Calculated properties

compound & space group & system & method & calculated band gap [eV] & experimental value \\
\hline
ordered Sc0.5Al0.5N & R-3m, rhombohedral & - & GGA-PBE & 0.51 & - \\
CaAl2TiO6 & P4/mmm, tetragonal & - & revPBE & 0.42 & - \\
half-Heusler TiPtSn & F-43m, cubic & biaxially strained by -3% in the (001) plane & HSE06 & 1.30 & - \\
bismuth tellurochloride & - & 2D sheet, uniaxial strain εxx = -0.8%, x ∥ shortest lattice vector & GGA-PBE & 1.85 & - \\
PbGeO4 & Cmmm & on the lattice of SnGeO4 & LDA & 0.00 & - \\
Zn4GeS6 & Cc, monoclinic & in the unit cell of Zn4SiS6 & HSE06@PBE & 2.31 & - \\
zinc metastannate & Pnma, orthorhombic & - & PBE+D3 & 1.07 & ZnSnO3 (phase not stated): band gap = 3.5 eV (1e+20 carriers per cm³) \\
6H-SiC & P63mc & started as P63mc & GGA-PBE & 2.02 & band gap = 3.0 eV (6H, UV-Vis-NIR transmission) \\